* CaSbSe$_{3}$ (R$\bar{3}$): HSE06+D3(BJ) calculated lowest direct bandgap 2.289 eV
* La$_{4}$Ti$_{3}$O$_{12}$ (R$\bar{3}$): PBE0 calculated lowest direct bandgap 5.266 eV [lab value: band gap = 3.9 eV (powder, diffuse reflectance)]
* Cu$_{4}$CdSi$_{2}$S$_{7}$ (C2): GW (G0W0@r²SCAN) calculated lowest direct bandgap 1.930 eV
* C4H9N (P21/c): HSE06+D3 calculated lowest direct bandgap 5.580 eV
* RbIBr$_{2}$ (R$\bar{3}$m), +2.4% [0001] uniaxial strain: HSE06 calculated lowest direct bandgap 3.181 eV, directional harmonic mean hole mass ⟨1/m$_{h}$*⟩⁻¹ 2.186 m₀, strain energy per atom 0.829 meV atom⁻¹, axial stress under uniaxial loading (tensile positive) 0.213 GPa
* Sr$_{2}$AsCl (R$\bar{3}$m): PBEsol calculated lowest direct bandgap 1.298 eV
* Cu$_{2}$HPSe$_{4}$ (P1): PBEsol calculated lowest direct bandgap 0.439 eV
* NaBaHgBi (F$\bar{4}$3m), +1.5% biaxial strain in (111), no Poisson relaxation: QSGW calculated lowest direct bandgap 1.280 eV
* SrPdF$_{6}$ (R$\bar{3}$): DD-PBE0 calculated lowest direct bandgap 7.363 eV
* LiGa$_{3}$As$_{2}$Se$_{2}$ (P$\bar{4}$m2): rev-vdW-DF2 calculated lowest direct bandgap 0.521 eV
* CdHgZn6Te8 (Cm), +3% uniaxial strain along [010]: HSE06 calculated lowest direct bandgap 1.424 eV
* ordered SrCd$_{0.5}$Zn$_{0.5}$OSe (P3m1): LAK calculated lowest direct bandgap 2.311 eV
* Cu$_{2}$GeSSe$_{2}$ (Cmc2$_{1}$): HSE06 calculated lowest direct bandgap 1.008 eV, median photon energy hν for optical transitions 4.148 eV
* BaPbAg$_{2}$Te$_{2}$F$_{2}$ (P4mm): CAM-B3LYP calculated lowest direct bandgap 4.247 eV
* Ga4Si2TeSe (I-4), at 1 GPa: LMBJ calculated lowest direct bandgap 1.495 eV
* LiIrSi2O6 (R3): HISS calculated lowest direct bandgap 6.042 eV, directional harmonic mean hole mass ⟨1/m$_{h}$*⟩⁻¹ 2.723 m₀
* ordered Ge$_{0.5}$Sn$_{0.5}$Te$_{0.25}$S$_{0.25}$Se$_{0.5}$ (Cm), at p = 0.5 GPa: r²SCAN+rVV10 calculated lowest direct bandgap 0.616 eV
* Al$_{2}$In$_{4}$SbPAs$_{4}$ (Cm): DD-RSH-CAM+SOC calculated lowest direct bandgap 0.857 eV
* BeCdHgSe$_{3}$ (P3m1): ωB97X calculated lowest direct bandgap 5.609 eV
* Lu$_{3}$Cu$_{3}$SeS$_{5}$ (P31m), +3% [1$\bar{1}$00]/[11$\bar{2}$0] shear strain: DSH calculated lowest direct bandgap 3.408 eV
* Sn$_{5}$Mg$_{2}$Se$_{3}$Te$_{4}$ (Imm2): HSE06 calculated lowest direct bandgap 0.505 eV
* AlGa3P2As2 (R3m): B3LYP calculated lowest direct bandgap 2.292 eV
* MgGe2ZnO4 (Pmm2): HSE06+D3(BJ) calculated lowest direct bandgap 1.346 eV
* MgAl$_{2}$GeO$_{6}$ (P$\bar{3}$m1), -2.4% biaxial strain in (0001), no Poisson relaxation: GW (G0W0@HSE06) calculated lowest direct bandgap 3.998 eV